DFT results

## NiAs-type VTe
HSE results
computed lowest direct bandgap: 1.09 eV

## Cs₄CuGaTe₄ (I4̄, tetragonal)
r2SCAN+rVV10 results
computed lowest direct bandgap: 1.51 eV

## CaAuGaO₄ (P2₁/c, monoclinic)
r²SCAN results
computed lowest direct bandgap: 1.59 eV

## AgAlTe₂ (Pmc2₁, orthorhombic)
HSE results
computed lowest direct bandgap: 1.58 eV
computed electronic band gap E_g with SOC included: 1.44 eV
expt.: AgAlTe2 (I-42d): band gap = 2.3 eV; AgAlTe2 (chalcopyrite, I-42d): band gap = 2.2 eV

## Cd₂Zn₅Fe₂S₁₀ (Pma2, orthorhombic)
HSE results
computed lowest direct bandgap: 1.59 eV

## Rh₂WO₆ (P4₂/mnm, tetragonal)
HSE results
computed lowest direct bandgap: 1.37 eV
computed electronic band gap E_g with SOC included: 1.22 eV
crystallographic density D_x: 8.40 g cm⁻³
ΔE vs. competing phases: -5 meV per atom

## Ba₄Ni₂O₇ (C2/m, monoclinic)
r²SCAN results
computed lowest direct bandgap: 0.11 eV

## ordered Sn₀.₂₅Ge₀.₇₅O₂ (Immm, orthorhombic)
HSE results
computed lowest direct bandgap: 3.28 eV

## BaYO(BO3) (Pnma)
HSE results
computed lowest direct bandgap: 5.50 eV
crystallographic density D_x: 4.79 g cm⁻³

## SiTeO₅ (Fddd, orthorhombic)
r2SCAN+rVV10 results
computed lowest direct bandgap: 3.17 eV

## Y₂Mn₂O₅ (Pnnm, orthorhombic)
HSE results
computed lowest direct bandgap: 2.76 eV
crystallographic density D_x: 4.98 g cm⁻³

## CoI₂O₉ (P3̄c1, trigonal)
r2SCAN+U results
computed lowest direct bandgap: 1.20 eV

## NaLiMgTe2 (P3m1)
HSE results
computed lowest direct bandgap: 2.79 eV

## Zn₃ScN₃ (P6₃/mmc, hexagonal)
r²SCAN results
computed lowest direct bandgap: 0.94 eV

## HoCdMnScO6 (P-1)
r2SCAN+U results
remark: 4f levels left out
computed lowest direct bandgap: 1.67 eV

## Mg₂P₂O₆·10H₂O (Cm, monoclinic)
HSE results
computed lowest direct bandgap: 6.15 eV